Calculated properties

vdW-DF3-opt2 predicts that BaMoS$_4$ [C2/m] has a ρ of 3.68 g/cc and an energy relative to competing phases of 197 meV per atom. HSE gives SrIn$_2$GeN$_4$ [I$\bar{4}$2m] a calculated bandgap energy of 1.29 eV. r2SCAN+rVV10 gives Cu2Hg3BeAl2Te8 [P-4] a volume of 29.0 Å3/atom. r²SCAN predicts that the CsBa$_7$Sc$_4$Nb$_4$O$_{24}$(110) surface [P$\bar{4}$3m] has a surface energy of 1.30 J m⁻². r²SCAN predicts that Al$_2$VO$_4$ [P4$_1$22] has an incompressibility of 219 GPa. RPBE gives the CoGeTe(010) surface [Pbca] a ΔE_C (RPBE) of 3.68 eV, a CH$_3$ adsorption energy using the revised PBE functional of Hammer, Hansen and Nørskov of 0.44 eV and a difference in adsorption energy (C minus CH$_3$) calculated with the RPBE functional of 3.24 eV. r²SCAN gives He$_{i}$ in FePtP$_6$ [Pn$\bar{3}$] (remark: in a cell of 32 atoms) an interstitial helium binding energy of -0.17 eV and a relaxation volume of one He interstitial of 0.3 Å³. HSE gives GAG garnet a calculated minimum direct band gap of 5.99 eV and a calculated band gap including spin-orbit coupling of 5.97 eV. Measurements on it find an optical gap of 5.87 eV (garnet, UV/vis absorption). RPBE predicts that the NiPt$_2$Ag$_2$(001) surface [I4/mmm] (slab: large) has a ΔE_O (RPBE) of 2.27 eV, an OOH adsorption energy using the revised PBE functional of Hammer, Hansen and Nørskov of 4.04 eV and a difference in adsorption energy (O minus OOH) calculated with the RPBE functional of -1.77 eV. r2SCAN+rVV10 predicts that Bi3B4Br5 [P1] has an incompressibility of 17 GPa. r2SCAN+U+rVV10 gives CuCr2O7 [P21] (remark: the magnetic order is undecided) a magnetization M of 0.10 Bohr magnetons per atom. HSE predicts that HgTe (mercuric telluride) [P3$_2$21] has a calculated minimum direct band gap of 1.10 eV. When HgTe (F-43m) is measured, the band gap is 0 eV (a semimetal, at an unstated temperature). r2SCAN+U predicts that the (10-1) surface of CuAl3O6 [C2] has an ionization potential of 6.42 eV. GGA-PBEsol predicts that LaPdPt$_2$ [R$\bar{3}$m] has a G-modulus of 56 GPa and an elastic modulus of 151 GPa. r2SCAN+rVV10 predicts that the (11-1) facet of CsZn4Ga5Se12 (cesium zinc gallium selenide) [P1, #1] (another cut of the same face) has a surface energy of 0.60 J m⁻². r²SCAN gives Al2Te3 [Cmc21] a G-modulus of 17 GPa and an elastic modulus of 42 GPa. r²SCAN predicts that HfAl$_2$P$_2$Se$_2$ [P$\bar{3}$m1] has a volume of 23.6 Å3/atom. r²SCAN predicts that the MgCd$_2$GeTe$_4$(102) surface [I$\bar{4}$] has a surface energy of 0.21 J m⁻². r2SCAN+rVV10 predicts that ordered GeTe$_{0.5}$Se$_{1.5}$ [C2] has a ΔE$_f$ of -0.22 eV atom⁻¹. r2SCAN+rVV10 predicts that MgNiAl$_6$V$_6$O$_{24}$(AsO$_4$)$_2$ [R3] has a G-modulus of 46 GPa and an elastic modulus of 112 GPa. RPBE predicts that AuInTe$_2$ [I$\bar{4}$2d] (compare: mixture) has a GGA-RPBE energy gap of 0.00 eV. r²SCAN predicts that Fe4GeBAs [P4/mbm] has an incompressibility of 112 GPa. r²SCAN predicts that SrSn$_3$F$_{12}$ [P$\bar{1}$] has a ρ of 3.98 g/cc and a cohesive energy of the solid of 4.34 eV atom⁻¹. r²SCAN gives Li$_{i}$ in monoclinic silver orthovanadate a relaxation volume of one Li interstitial of 7.3 Å³ and a change in total magnetic moment of the cell on adding one Li atom of 0.00 μ_B. r²SCAN gives Cu$_3$S$_2$ [R$\bar{3}$m] a volume of 15.6 Å3/atom. r²SCAN gives the LiCu$_3$ZnSi$_2$S$_7$(041) surface [Cc] (remark: may be polar) a surface energy of 0.57 J m⁻². evGW0 predicts that ZnSc$_4$Hf(AsO$_4$)$_6$ [Cm] has a calculated bandgap energy of 6.24 eV. r2SCANh gives Mg$_{16}$Hf$_{15}$RuN$_{32}$ [P$\bar{4}$m2] a volume of 11.0 Å3/atom. r²SCAN predicts that cubic perovskite thallium magnesium trifluoride has a ρ of 6.98 g/cc, an energy relative to competing phases of -1 meV per atom and a cohesive energy of the solid of 4.36 eV atom⁻¹. r²SCAN gives the Ni$_3$InGa$_2$(0001) surface [P6/mmm] (alternate slab termination, spin-restricted) a vacuum work function of 4.35 eV. r2SCAN+rVV10 gives AgInI$_2$ [I4/mcm] a magnetization M of 0.00 Bohr magnetons per atom. optB86b-vdW gives Bi$_5$InO$_6$(NO$_3$)$_4$F$_2$ [P2] a ΔE$_f$ of -1.06 eV atom⁻¹.